Q: What does r2SCAN meta-GGA give for PbSi₂ in I4/mmm, no. 139?
A: The density of states within about 0.2 eV of the Fermi level is 0.430 states/eV per atom.

When C (diamond, Fd-3m) is measured, the shear modulus is 533.4 GPa (isotropic average), the Young's modulus is 1143 GPa (polycrystal, 300 K, CVD diamond), the Poisson's ratio is 0.07 (298 K) and the Vickers hardness is 10000 kgf/mm² (natural).
Q: What does r2SCAN meta-GGA give for BC8 C?
A: The shear modulus (Hill average) is 535.2 GPa, the Young's modulus (Hill average) is 1110 GPa, the energy relative to the P63/mmc structure is 717.9 meV/atom, the Poisson's ratio (Hill average) is 0.037 and the Vickers hardness (empirical estimate) is 80.82 GPa.

Task: estimate the DFT-LDA result for VSSe in P6̄m2, no. 187 (remark: doubtful: it includes the strain energy of another functional's geometry).
Answer: energy of formation -0.88 eV per atom

Q: What does DFT-LDA give for AuAg₂In₂ in Aea2, no. 41?
A: The density of states within about 0.2 eV of the Fermi level is 0.373 states/eV per atom.

Q: What does rSCAN give for TaW₂ReSe₈ in Pmm2, no. 25?
A: The density of states within about 0.4 eV of the Fermi level is 0.358 states/eV per atom.

Task: estimate the r2SCAN meta-GGA result for Al6PAs5 in Pm (-1.5% biaxial strain in the (001) plane).
Answer: lattice constant a 6.805 Å, lattice constant b 3.931 Å, lattice constant c 9.843 Å, density 3.579 g/cm³, mean distance to the nearest neighbour 2.409 Å and shortest distance from Al to its first shell of neighbours 2.371 Å

Task: estimate the DFT (PBEsol) result for BaCaSn₂O₆ in P4/mmm, no. 123.
Answer: mean electron mass 0.19 electron masses

Task: estimate the DFT (PBEsol) result for Cd₂ZnSe₃ in P3m1, no. 156 (+1.5% biaxial strain in the (11-20) plane, other dimensions held).
Answer: hole mass (harmonic mean over directions) 0.166 m_e, energy relative to the unstrained cell 3.938 meV/atom and mean in-plane stress, positive in tension 1.779 GPa

Q: What does GFN1-xTB (tight binding) give for GaAl₂As₃ in P3m1, no. 156 (+2.4% biaxial strain in the (0001) plane) (remark: without LO-TO splitting)?
A: The top optical phonon is 341 cm⁻¹.

Q: What does DFT (PBEsol) give for L12 Au₃Ni (at 8 GPa)?
A: The mean Fermi velocity is 5.146 10⁵ m/s.

Task: estimate the r2SCAN+D3(BJ)-ATM result for Ti6AlSiC4 in P-6m2 (+2% biaxial strain in the (0001) plane).
Answer: volume 12.6 Å³ per atom

As measured, Cu (Fm-3m) has a volume of 11.81 Å³/atom (diffraction).
Q: What does GFN1-xTB (tight binding) give for Cu in Cmcm?
A: The volume is 14.7 Å³ per atom.

Q: What does DFT (PBEsol) give for LiNbNCl in P6̄m2, no. 187 (at 12 GPa)?
A: The calculated band gap is 0.00 eV.

Task: estimate the GFN1-xTB (tight binding) result for a two-dimensional crystal of Zr₄S₅Se₃ (remark: doubtful).
Answer: mean electron mass 1.26 electron masses

Task: estimate the DFT (PBE) result for Cd2SSe in R-3m.
Answer: density 6.261 g/cm³, mean distance to the nearest neighbour 2.796 Å, lattice constant a 3.976 Å, lattice constant c 19.52 Å and mean distance from the Cd site to its 6 nearest neighbours 2.814 Å

Task: estimate the PET-OMat-S (machine-learned potential) result for TaWMo in Fmm2, no. 42.
Answer: volume 16.6 Å³ per atom

Q: What does DFT (PBEsol) give for Ni3Co3Sn2 in Pmm2?
A: The energy of formation is -0.05 eV per atom.

Task: estimate the PET-OMat-S (machine-learned potential) result for In₃Ga₃Al₂As₈ in P3m1, no. 156 (+2.4% biaxial strain in the (0001) plane).
Answer: energy relative to the unstrained cell 10.99 meV/atom and mean in-plane stress, positive in tension 2.723 GPa

Q: What does DFT (PBEsol) give for a two-dimensional crystal of TiSSe (+2% biaxial strain in its plane)?
A: The lowest optical phonon at the zone centre (negative if imaginary) is 123.1 cm⁻¹.

Q: What does MACE-MPA-0 (machine-learned potential) give for MoNiSi in F4̄3m, no. 216 (on the lattice of MoIrSi)?
A: The lowest optical phonon at the zone centre (negative if imaginary) is 83.69 cm⁻¹.

Task: estimate the DFT (PBE) result for a two-dimensional crystal of SnSSe (remark: doubtful).
Answer: electron affinity 5.43 eV

Q: What does r2SCAN meta-GGA give for NiAlF₅ in C2/m, no. 12 (-1.6% biaxial strain in the (001) plane)?
A: The largest spin moment on one atom is 1.797 μB.

Task: estimate the HSE06 hybrid DFT result for K₂LiVS₄ in Fddd, no. 70.
Answer: calculated band gap 2.59 eV

Task: estimate the SevenNet-l3i5 (machine-learned potential) result for Sn₅Ge₃O₈ in P4mm, no. 99 (P4mm order with 33% unlike pairs) (remark: doubtful: it includes the strain energy of another functional's geometry).
Answer: energy relative to the Cm order 1.172 meV/atom